With DFT-HSE06, we obtain for trigonal Ba3CdTa2O9 (space group P-3m1) a computed direct band gap of 5.32 eV, a crystallographic density Dx of 7.86 g/cm^3 and an energy above the lowest-energy combination of other phases of -43 meV atom⁻¹. Calculations on trigonal Rb2SiF6 (space group P-3m1) with r²SCAN+rVV10 yield a computed direct band gap of 8.50 eV. With DFT-HSE06, we obtain for hexagonal BaI2 (space group P-62m) a computed direct band gap of 3.88 eV. With DFT-r2SCAN, we obtain for tetragonal ordered Rb0.25Li0.75Br (space group I-42m) a computed direct band gap of 4.96 eV. Calculations on triclinic BaAuF7 (space group P-1) with DFT-HSE06 yield a computed direct band gap of 3.21 eV. With r²SCANh, we obtain for ilmenite-type ZnSiO3 (space group R-3) a computed direct band gap of 6.02 eV, a crystallographic density Dx of 5.29 g/cm^3 and an energy above the lowest-energy combination of other phases of 116 meV atom⁻¹. In the lab, it shows a density of 5.253 g/cm³ (ilmenite, X-ray density, powder X-ray diffraction). Calculations on LiPO2F2 (space group Cmcm) with DFT-HSE06 yield a computed direct band gap of 7.84 eV. With DFT-r2SCAN, we obtain for Nd2O3 (space group Pmma) (remark: 4f levels left out) a computed direct band gap of 4.36 eV. As measured, Nd2O3 (Ia-3) has an optical gap of 4.8 eV (give or take 0.1, at an unstated temperature, by spectroscopic ellipsometry, on an epitaxial film). Calculations on cubic Na2LiSb (space group F-43m) with DFT-HSE06 yield a computed direct band gap of 1.63 eV, a crystallographic density Dx of 3.16 g/cm^3 and an energy above the lowest-energy combination of other phases of 41 meV atom⁻¹. Calculations on NaCrTe2 (space group P-3m1) with DFT-HSE06 yield a computed direct band gap of 1.54 eV. Calculations on orthorhombic SrIn2O4 (space group Pnma) with r²SCANh yield a computed direct band gap of 3.50 eV, a crystallographic density Dx of 6.87 g/cm^3 and an energy above the lowest-energy combination of other phases of -64 meV atom⁻¹. Experimentally, it has a band gap of 3.6 eV (tunnel structure). Calculations on orthorhombic SrS2O7 (space group Pmn21) with DFT-HSE06 yield a computed direct band gap of 7.26 eV. Calculations on Rb2NaAcCl6 (space group Fm-3m) with DFT-HSE06 yield a computed direct band gap of 6.05 eV. Calculations on B1 LiCl with DFT-HSE06 yield a computed direct band gap of 7.78 eV. In experiments on it, the band gap is 9.5 eV (NaCl structure, approximate value). Calculations on tetragonal ordered Rb0.5Na0.5InTe2 (space group P4/mcc) with DFT-HSE06 yield a computed direct band gap of 1.71 eV. With DFT-HSE06, we obtain for orthorhombic W2SeSI2 (space group Imm2) a computed direct band gap of 2.05 eV.